[LDA] monoclinic MgZn6O7 [No. 12]: volume = 9.3 Å³ per atom
[revTPSS] Zr2CSn MAX phase, (0001) in-plane biaxial strain of +1.5%: density of states within about 0.2 eV of the Fermi level = 0.380 states/eV per atom
[LDA] Heusler MnFe2Al (remark: not the ground state): magnetic moment = 0.50 μB per atom; vs experiment: saturation moment per atom = 0.3425 μB (2 K, spontaneous magnetization)
[PBEsol] tetragonal CaSrHf2O6 [No. 123] (remark: doubtful): hole mass (harmonic mean over directions) = 1.227 m_e
[LDA] spinel Y2CdS4 [No. 227]: electron effective mass = 0.21 electron masses
[PET-MAD-S 1.6 (machine-learned potential)] rhombohedral Sr3Bi2O8 [No. 166]: volume = 17.0 Å³ per atom
[rigid-ion Morse (force field)] monoclinic Ge3SiO8 [No. 3], +3% strain applied along the [100] axis: energy relative to the unstrained cell = 9.467 meV/atom, uniaxial stress, positive in tension = 11.06 GPa
[HSE06] Ge2SSe, sheet, +2% uniaxial strain along a shortest lattice vector: computed smallest direct gap = 1.485 eV
[MEAM (force field)] rock-salt TiN [Fm-3m], at 3 GPa: volume = 9.5 Å³ per atom; vs experiment: TiN (Fm-3m) at ambient pressure: volume = 9.51 Å³/atom (diffraction)
[PBEsol] monoclinic Zn2SiGeN4 [No. 7]: electron effective mass = 0.26 electron masses
[PBEsol] tetragonal BaPd2P2 [No. 123] (remark: doubtful): density of states within about 0.2 eV of the Fermi level = 0.374 states/eV per atom
[PBEsol] hexagonal diamond Si [P63/mmc], +0.5% uniaxial strain along [1-100]: energy relative to the unstrained cell = 0.243 meV/atom, uniaxial stress, positive in tension = 0.829 GPa
[r2SCAN] γ-TiAl [No. 123]: volume = 16.1 Å³ per atom
[PET-OMat-S+D3(BJ) (machine-learned potential)] rhombohedral Hg5S2Se2Te [No. 160]: elastic constant C44 = 10.03 GPa
[PBEsol] InAuO [Cmme], -3% biaxial strain in the (100) plane: lattice constant a = 6.474 Å, lattice constant b = 8.222 Å, lattice constant c = 4.365 Å, density = 9.371 g/cm³, mean distance to the nearest neighbour = 2.101 Å, shortest distance from Au to its first shell of neighbours = 2.011 Å
[GFN1-xTB (tight binding)] orthorhombic Ga3Al3NAs5 [No. 25], biaxially strained by +1.6% in the (001) plane, cell otherwise fixed: energy relative to the unstrained cell = 4.700 meV/atom, mean in-plane stress, positive in tension = 2.111 GPa